First-principles data

[MACE-MPA-0 (machine-learned potential)] SrBaHfZrO₆ (P4/mmm): formation energy = -3.44 eV per atom
[optB88-vdW] Sn2Ge2SSe3 (Pm): hole mass (harmonic mean over directions) = 0.444 m_e
[DFT (PBE)] δ-TiN, uniaxially strained by +3% along [001]: volume = 9.8 Å³ per atom; vs lab value: unstrained TiN (Fm-3m): volume = 9.51 Å³/atom (diffraction)
[DFT (PBE)] MgZnSi₂N₄ (Pc), [010]–[001] shear strain: +3.6%: computed smallest direct gap = 3.813 eV
[PBE+D3(BJ)] MgSn₂ZnO₄ (P4/nmm), external pressure of 2 GPa: change in volume = -4.508 %
[PET-MAD-S 1.6 (machine-learned potential)] ordered Hf₀.₅Ti₀.₅Ge (Pmma), uniaxially strained by -1.2% along [001]: volume = 17.1 Å³ per atom
[PET-OMAD-S (machine-learned potential)] half-Heusler TiPtGe (F4̄3m), uniaxially strained by +0.8% along [001]: lowest optical phonon at the zone centre (negative if imaginary) = 197.3 cm⁻¹
[GFN1-xTB (tight binding)] ordered Zr₀.₂₅Ti₀.₇₅O₂ (Cmmm), [100]–[010] shear strain: +3%: lowest optical phonon at the zone centre (negative if imaginary) = -182.0 cm⁻¹
[PBE+D3] ordered In₀.₅Ga₀.₅Se (R3m): computed band gap = 0.29 eV
[DFT-LDA] AuAlSTe (R3m): volume = 24.5 Å³ per atom
[PBE+U] KNa₂VO₃ (Pnma): volume = 15.8 Å³ per atom
[RPBE] Pt3PdGeSi3 (Pm), +1.6% biaxial strain in the (001) plane: computed band gap = 0.00 eV
[DFT (PBE)] HfZrTi₂S₈ (Cmm2), (001) biaxial strain, ε = +1%: lattice constant a = 8.580 Å, lattice constant b = 8.590 Å, lattice constant c = 7.090 Å, density = 3.953 g/cm³, mean distance to the nearest neighbour = 2.397 Å, shortest distance from S to its first shell of neighbours = 2.325 Å
[PBE+U] LiMnCrF₆ (P4₂nm): magnetic moment = 0.89 μB per atom; vs lab value: LiMnCrF6 (phase not stated): saturation moment per atom = 0.456 μB (4.2 K)
[LAK] Ga-II (I4̄3d), (111) biaxial strain, ε = +0.5%: density of states within about 0.2 eV of the Fermi level = 0.356 states/eV per atom
[GFN1-xTB (tight binding)] InGaP2 (P3m1): volume = 24.1 Å³ per atom
[r2SCAN+rVV10] MoRu₂Al (Fm3̄m), external pressure of 3 GPa: volume = 13.8 Å³ per atom
[PET-MAD-S 1.6+D3(BJ) (machine-learned potential)] ordered WSe₁.₇₅Te₀.₂₅ (P3m1), (0001) in-plane biaxial strain of -3.6%, no out-of-plane cell relaxation (remark: without LO-TO splitting): highest zone-center phonon = 319 cm⁻¹
[SevenNet-l3i5 (machine-learned potential)] Sc₂CoZn₄Pb₄ (Pmm2): shear modulus (Hill average) = 14.76 GPa, Young's modulus (Hill average) = 40.86 GPa
[DFT (PBE)] HfSnSi (Fdd2), at 1.5 GPa: volume = 19.2 Å³ per atom
[r2SCAN+D3(BJ)] Zr₃Se₂S₄ (P1̄), (001) in-plane biaxial strain of +1%, no out-of-plane cell relaxation: hole mass (harmonic mean over directions) = 0.752 m_e, energy relative to the unstrained cell = 2.182 meV/atom, mean in-plane stress, positive in tension = 1.525 GPa
[PET-OMAD-S+D3(BJ) (machine-learned potential)] SnZrS₄ (P3̄m1): lowest optical phonon at the zone centre (negative if imaginary) = 38.88 cm⁻¹
[DFT-LDA] CdHgAsI (R3m), (0001) biaxial strain, ε = -3%: volume = 30.4 Å³ per atom
[PET-OMat-S (machine-learned potential)] Cu₂Cd₃P₁₀ (R3m): volume = 19.9 Å³ per atom
[MACE-MPA-0 (machine-learned potential)] ordered TiGe₀.₅Si₀.₅ (P4/mmm): elastic constant C11 = 199.1 GPa, elastic constant C12 = 88.36 GPa, elastic constant C13 = 126.2 GPa, elastic constant C33 = 272.3 GPa, elastic constant C44 = 48.78 GPa
[optB88-vdW] D022 TaAl₃: density of states within about 0.2 eV of the Fermi level = 0.156 states/eV per atom, mean Fermi velocity = 3.408 10⁵ m/s
[MACE-MPA-0 (machine-learned potential)] FeCr₂S₂Se₂ (C2/m), (001) biaxial strain, ε = -0.8%: energy relative to the unstrained cell = 0.687 meV/atom, mean in-plane stress, positive in tension = -0.759 GPa
[revPBE] LaCuTi2O6 (P4/mmm) (remark: doubtful: it includes the strain energy of another functional's geometry): formation energy = -2.49 eV per atom
[r2SCAN meta-GGA] ScInN2 (P3m1), +1.5% biaxial strain in the (0001) plane, other dimensions held: computed band gap = 1.68 eV
[DFT (PBEsol)] HgBa2Ca2Zn3O8 (P4/mmm), +0.8% uniaxial strain along [100]: density of states within about 0.4 eV of the Fermi level = 0.132 states/eV per atom, energy relative to the unstrained cell = 0.237 meV/atom, uniaxial stress, positive in tension = 0.746 GPa
[DFT (PBEsol)] Cs₂AgTiF₆ (Fm3̄m), external pressure of 3 GPa: volume = 16.4 Å³ per atom
[BLYP+D3] Mg2Cd2Zn3O7 (R3m), -2.4% biaxial strain in the (0001) plane: energy relative to the unstrained cell = 9.061 meV/atom, mean in-plane stress, positive in tension = -4.597 GPa